First-principles data

Formula	Symmetry	Case	Functional	Calculated energy band gap [eV]	lab value
monoclinic CuP₂ (copper diphosphide)	P2₁/c, monoclinic	(110) surface plane, 7.1 Å slab	r2SCAN	0.00	bulk CuP2 (P21/c): band gap = 1.51 eV (optical absorption edge at room temperature)
zircon-type BNbO₄	-	-	HSE06@PBE	4.69	-
monoclinic BiSb₃S₃Te₃	Cm, monoclinic	-	PBE+D3(BJ)	0.37	-
BaHfPt2Bi2	R3m	-	PBE	0.00	-
tetragonal GaAgAuCo (110) surface	P4mm, tetragonal	8.2 Å slab	vdW-DF-C09	0.00	-
monoclinic SnTiS₂Se₂	Cm, monoclinic	two-dimensional crystal, N = 2 layers	r2SCAN+D3(BJ)	0.00	-
orthorhombic Y₂O₃ (yttrium oxide)	Pccn, orthorhombic	-	PBE	3.23	Y2O3 (cubic, Ia-3): band gap = 5.6 eV
AlIn₂ScN₄	-	(010) thin film, ~8 Å thick, indexed on the ordered crystal's axes	HSEsol	2.21	-